Task: estimate the r²SCAN+SOC result for orthorhombic TaNbVW9 in Imm2.
Answer: calculated band gap 0.00 eV

Q: What does HSE06+D3 give for trigonal BSe in P-3m1?
A: The volume per atom is 16.6 Å3/atom.

Task: estimate the hybrid DFT (HSE06) result for a gallium-on-cadmium substitution in orthorhombic Ag2CdGeS4 in Pna21 (on 1 of 4 sublattice sites).
Answer: substitutional energy 1.20 eV

Q: What does optB88-vdW give for a neutral gold-on-copper antisite (next to 1 Au and 11 Cu) in orthorhombic AuCu4 in Immm (supercell size: 35 atoms, chemical potential limit: Cu-rich) (remark: doubtful: it includes the strain energy of another functional's geometry)?
A: The defect formation energy is 0.19 eV.

Task: estimate the vdW-DF2 result for MoCoGa in I4mm.
Answer: density of electronic states g(E) within roughly 0.2 eV on either side of the Fermi level 0.647 states/eV per atom, mean Fermi speed 2.903 10⁵ m/s, near-EF spin polarization 29.18 % and maximum atom-resolved spin moment 0.334 μ_B

Q: What does PET-OMAD-S (machine-learned potential) give for orthorhombic Hf3In5 in Cmmm?
A: The heat of formation is -0.18 eV per atom.

Task: estimate the hybrid DFT (HSE06) result for the (100) surface of ZrTiN in Pmmn (9.5 Å film).
Answer: density of electronic states g(E) within roughly 0.2 eV on either side of the Fermi level 0.583 states/eV per atom

Q: What does rev-vdW-DF2 give for the (11-20) rhombohedral LiRuO3 surface in R3c (film thickness 10.0 Å)?
A: The electron work function is 5.91 eV.

Task: estimate the DFT (PBEsol) result for the (11-20) hexagonal Ir3Zn surface in P-6m2 (film thickness 8.2 Å).
Answer: electron work function 4.89 eV

When undoped C (diamond, Fd-3m) is measured, the band gap is 5.48 eV (298 K).
Q: What does DFT (r2SCAN) give for Sb substituting for C in C in Fd-3m (1 in 32)?
A: The calculated widest band gap in the vicinity of the Fermi level is 3.675 eV and the calculated gap between the highest occupied and lowest unoccupied levels is 0.000 eV.

Q: What does MACE-MPA-0 (machine-learned potential) give for LaY4Bi4Sb in Immm?
A: The isotropic aggregate VS is 2.011 km s⁻¹ and the ΘD (elastic) is 208.2 K.

Task: estimate the LAK result for La4Po3Te in Pm-3m (remark: doubtful: it includes the strain energy of another functional's geometry).
Answer: mixing energy relative to LaPo and LaTe in the Fm-3m structure 6.023 meV atom⁻¹

Q: What does DFT (PBEsol) give for tetragonal HfTa5Mo4 in P4/mmm?
A: The elastic stiffness constant C33 is 311.9 GPa, the elastic stiffness constant C44 is 57.23 GPa, the Voigt-Reuss-Hill Poisson ratio ν_VRH is 0.351, the vL (polycrystal) is 4.603 km s⁻¹, the isotropic aggregate VS is 2.208 km s⁻¹ and the ΘD (elastic) is 287.8 K.

Task: estimate the DFT (r2SCAN) result for Ni substituting for Pd (site 3 of 3) in Pd5Zn6 in C2/m (1 in 15).
Answer: substitutional energy 0.88 eV

Experimentally, ZnCo2O4 (Fd-3m) has a band gap of 1.3 eV (film, x-ray photoemission and absorption with optical spectroscopy).
Task: estimate the DFT (PBEsol) result for tetragonal ZnCo2O4 in I41/amd (remark: doubtful).
Answer: calculated widest band gap in the vicinity of the Fermi level 0.665 eV and calculated gap between the highest occupied and lowest unoccupied levels 0.665 eV

Q: What does hybrid DFT (HSE06) give for Zn substituting for Mg in SrMgCu2Ga2 in C2/m (1 in 4) (remark: doubtful: it includes the strain energy of another functional's geometry)?
A: The substitutional energy is 0.38 eV.

Task: estimate the SevenNet-0 (machine-learned potential) result for the (11-20) trigonal Pt2AuZn7 surface in P3m1 (film thickness 6.4 Å).
Answer: surface energy σ 0.73 J/m^2

Q: What does optB88-vdW give for Ta5Mo4Pt in P4/mmm (remark: doubtful: it includes the strain energy of another functional's geometry)?
A: The heat of formation is -0.27 eV per atom.

Task: estimate the DFT (r2SCAN) result for monoclinic La4RuZn2 in C2/m.
Answer: heat of formation -0.29 eV per atom

Q: What does PBEsol+DMFT give for cubic V12Ge3As in Fm-3?
A: The maximum long-time d-shell magnetic moment in the paramagnetic phase is 0.272 μ_B, the largest instantaneous d-shell moment m_inst is 1.882 μ_B and the mass enhancement factor is 1.313.

Q: What does DFT (r2SCAN) give for Be substituting for Mg in MgZnSi2P4 in I-4 (1 in 5)?
A: The substitutional energy is 0.45 eV.

Q: What does DFT (PBEsol) give for a film, in (100) orientation, of IrZn8 (t_film ≈ 8 Å, surface ∥ parent {110}_cubic)?
A: The density of electronic states g(E) within roughly 0.2 eV on either side of the Fermi level is 0.320 states/eV per atom.

Task: estimate the r²SCAN+rVV10 result for Cu substituting for Zn in ZnGeO3 in Pnma (1 in 8).
Answer: total spin moment per cell 1 μ_B and maximum atom-resolved spin moment 0.685 μ_B

Task: estimate the DFT (r2SCAN) result for a sulfur-on-selenium substitution (site 1 of 2) in rhombohedral La8As3PSe4 in R-3m (on 1 of 8 sublattice sites).
Answer: density of electronic states g(E) within roughly 0.4 eV on either side of the Fermi level 0.425 states/eV per atom